Calculated properties

| compound | functional | average volume per atom [Å³ per atom] | observed |
|---|---|---|---|
| benitoite (TiBaSi3O9) | PBE+D3 | 14 | volume = 13.31 Å³/atom (diffraction) |